First-principles data

cubic Ag6IrSc [Fm-3m]
functional: DFT-PBEsol
resistivity ρ at 300 K: 47 μΩ-cm

hexagonal Sn2Ti3Zr3Si [P-62m]
functional: DFT-r2SCAN
remark: doubtful
resistivity ρ at 300 K: 66 μΩ-cm

tetragonal CuNi2Mo [P4/mmm]
functional: DFT-PBEsol
resistivity ρ at 300 K: 10 μΩ-cm

VMo5Ge2 [P-4m2], on the lattice of TiMo5Ge2
functional: DFT-r2SCAN
resistivity ρ at 300 K: 24 μΩ-cm

rhombohedral hafnium indium carbide (Hf2InC) [R3m]
functional: DFT-r2SCAN
resistivity ρ at 300 K: 12 μΩ-cm
expt.: Hf2InC (P63/mmc): resistivity 20 μΩ cm (polycrystal, 295 K)

cubic CuNiMg2 [Fm-3m]
functional: DFT-r2SCAN
resistivity ρ at 300 K: 5 μΩ-cm

orthorhombic InTi3 [Pmmn]
functional: DFT-PBEsol
resistivity ρ at 300 K: 73 μΩ-cm

cubic InCuPtSc [F-43m], lattice fixed to that of ScPtPdIn
functional: DFT-r2SCAN
resistivity ρ at 300 K: 33 μΩ-cm

tetragonal Al7AgLa2 [P-4m2]
functional: DFT-r2SCAN
resistivity ρ at 300 K: 51 μΩ-cm

orthorhombic WVP2 [Imm2]
functional: DFT-r2SCAN
resistivity ρ at 300 K: 22 μΩ-cm

cubic TaSnK2O6 [Fm-3m]
functional: DFT-r2SCAN
remark: doubtful
resistivity ρ at 300 K: 30 μΩ-cm

cubic RuNb2Ta [F-43m]
functional: DFT-r2SCAN
resistivity ρ at 300 K: 10 μΩ-cm